At the WC level, Ba2SnRuO6 (P4/mmm) (remark: doubtful) shows a largest on-site spin moment of 1.154 Bohr magnetons.

According to GGA-PBEsol, Li4VH4 (I4/m) (remark: not the ground state; doubtful) has an electronic DOS in a window of about ±0.2 eV centered on the Fermi energy of 0.049 states/eV per atom and a spin polarization near the Fermi level of -99.21 %.

At the SevenNet-0+D3(BJ) (machine-learned potential) level, In2AlN3 (P3m1) ((10-10) biaxial strain, ε = -1%) shows a volume per atom of 14 Å³ per atom.

At the GGA-PBEsol level, nickel orthotellurate (R3) ((0001) biaxial strain, ε = -2%) (remark: doubtful: the gap is so narrow that the bands may be inverted) shows an electron effective mass of 0.45 m0.

According to GGA-PBEsol, LuRu3C (Pm-3m) ((110) biaxial strain, ε = -2.4%) has a calculated band gap Eg of 0.0 eV.

According to PBE+D3(BJ), Ga4Te2SeS (P3m1) has a Voigt–Reuss–Hill shear modulus of 17.47 GPa, an isotropic Young's modulus in the Voigt–Reuss–Hill (VRH) scheme of 43.82 GPa, a second-order elastic constant C11 of 81.35 GPa, a second-order elastic constant C12 of 21.34 GPa and a second-order elastic constant C13 of 13.62 GPa.

At the SevenNet-0 (machine-learned potential) level, ScInGa2O6 (P3m1) shows a formation energy of -2.1 eV atom⁻¹.

At the WC level, CuPt-ordered InGaP2 (R3m) (+1% uniaxial strain along [0001]) shows an orientationally averaged effective hole mass (harmonic average) of 0.150 m0.

According to GGA-PBE, Zr3Mn (Cmmm) (at the lattice parameters of Ti3Mn) has a calculated band gap Eg of 0.0 eV.

According to GGA-PBEsol, tantalum diarsenide (I4/mmm) has an electronic DOS in a window of about ±0.2 eV centered on the Fermi energy of 0.439 states/eV per atom and an average band velocity magnitude at EF of 8.981 10⁵ m/s.

At the GGA-PBE level, SnGeSi2O8 (P2/m) (+2% uniaxial strain along [010]) shows a calculated smallest direct gap of 1.987 eV.

According to r²SCAN, VWO5 (Pmn21) ((001) biaxial strain, ε = +1.2%) has a distance from W to its farthest first-shell neighbor of 2.207 angstrom and an ε⊥ (normal to the (001) plane) of -0.826 %.

According to GGA-PBEsol, Li2MnFeO4 (P2) (+0.75% uniaxial strain along [010]) has a unit-cell parameter a of 2.862 angstrom, a lattice parameter b of 5.946 angstrom, a ρ_calc of 4.508 g/cc, an average nearest-neighbor distance of 1.968 angstrom, a shortest Fe–neighbor distance in the first coordination shell of 1.909 angstrom and a mean lateral strain ε_lat of -0.227 %.

At the GGA-PBEsol level, CuAl (Pm-3m) shows an electronic DOS in a window of about ±0.2 eV centered on the Fermi energy of 0.323 states/eV per atom, an average band velocity magnitude at EF of 8.491 10⁵ m/s, a second-order elastic constant C11 of 121.1 GPa, a second-order elastic constant C12 of 131.1 GPa and a second-order elastic constant C44 of 52.61 GPa.

According to DFT-LDA, InPbAsI2 (P-6m2) has an electronic DOS in a window of about ±0.2 eV centered on the Fermi energy of 0.131 states/eV per atom.

At the MACE-MPA-0 (machine-learned potential) level, Ru2GaP (P21) shows a volume per atom of 14 Å³ per atom.

According to MACE-MPA-0 (machine-learned potential), tetragonal SrHfO3 (I4/mcm) has an energy per atom referenced to the Cmcm structure of 1.93 meV/atom.

According to RPBE, Al2NP (P-6m2) (remark: doubtful: it includes the strain energy of another functional's geometry) has a formation energy of 0.0 eV atom⁻¹.

At the GGA-PBE level, TaPtSi (F-43m) (16 GPa) shows a unit-cell parameter a of 5.862 angstrom, a ρ_calc of 13.32 g/cc, an average nearest-neighbor distance of 2.538 angstrom and a mean distance d_avg of the 4 nearest atoms from the Ta site of 2.538 angstrom.

According to PET-OMat-S (machine-learned potential), Cu3Se2 (P-421m) ((001) biaxial strain, ε = +0.75%) has a strain-induced change in total energy of 0.570 meV/atom and an average in-plane stress (σxx + σyy)/2 (tensile > 0) of 0.682 GPa.

According to r²SCAN, ErZrC2 (R-3m) has a formation energy of -0.7 eV atom⁻¹.

At the GGA-PBE level, wurtzite cadmium selenide (P63mc) shows a wavenumber of the lowest-lying optical phonon at the Brillouin zone centre (negative if imaginary) of 29.89 cm-1.

In experiments on unstrained Cr2Se3 (R-3), the ordered moment is 2.6 μB (for Cr, 6.5 K, quoted from the magnetic structure study of Adachi et al.). According to WC, rhombohedral Cr2Se3 (R-3) (+2.4% biaxial strain in the (0001) plane) has a largest on-site spin moment of 3.296 Bohr magnetons.

According to WC, Ba3Al2TiO8 (Cm) (remark: doubtful) has an electron effective mass of 3.66 m0.

At the GGA-PBE level, TiCuInAl (P4mm) (at the lattice parameters of MnCuInAl) shows a calculated band gap Eg of 0.0 eV.

At the GFN1-xTB (tight binding) level, Ga2AlAs3 (P3m1) (uniaxial strain ε = -1% along [11-20]) (remark: without LO-TO splitting) shows an ω_max(Γ) of 330 cm-1.

At the r²SCAN level, ZnBi (Pbca) (+4.5% biaxial strain in the (001) plane) shows an electronic DOS in a window of about ±0.4 eV centered on the Fermi energy of 0.133 states/eV per atom.

According to PW91, SnCdSeTe (R3m) (at the lattice parameters of SnGeSeTe) has a calculated band gap Eg of 0.0 eV.

According to GGA-PBE, Fe3Ni2 (C2/m) has a shortest Fe–neighbor distance in the first coordination shell of 2.434 angstrom and a distance from Fe to its farthest first-shell neighbor of 2.864 angstrom.

At the GGA-PBE level, hexagonal perovskite cesium magnesium chloride shows an electron effective mass of 0.38 m0.

According to r²SCAN, NaLi3H8N4 (C2) (3 GPa) (remark: doubtful) has an orientationally averaged effective hole mass (harmonic average) of 3.176 m0.

At the GGA-PBE level, YInN2 (P4/nmm) shows a wavenumber of the lowest-lying optical phonon at the Brillouin zone centre (negative if imaginary) of 89.22 cm-1.